Sc7BCl12 (R-3): theory against experiment

### Volume
| source | value | notes |
|---|---|---|
| PBE | 22.68 Å³/atom | calculated |
| measured | 21.75 Å³/atom | diffraction |

### Lattice constant a
| source | value | notes |
|---|---|---|
| r²SCAN | 13.06 Å | calculated |
| measured | 13.014 Å | diffraction |

### Lattice constant c
| source | value | notes |
|---|---|---|
| r²SCAN | 8.901 Å | calculated |
| measured | 8.899 Å | single crystal, X-ray diffraction |